Simulation summary

At the PET-MAD-S 1.6+D3(BJ) (machine-learned potential) level, zinc-blende cadmium(II) sulfide [F$\bar{4}$3m] (+1.5% biaxial strain in the (111) plane) shows an atomic volume of 25 Å3/atom. In the lab, unstrained CdS (F-43m) shows a volume of 24.81 Å³/atom (diffraction).

According to DFT-PBEsol, ordered In$_{0.5}$Al$_{0.5}$N [P3m1] (-1% biaxial strain in the (10-10) plane) has an atomic volume of 13 Å3/atom.

At the DFT-PBE level, δ′-niobium mononitride shows an atomic volume of 11 Å3/atom. Experimentally, it has a volume of 10.55 Å³/atom (diffraction).

At the DFT-PBEsol level, Hg$_2$FI [I4mm] shows an atomic volume of 29 Å3/atom.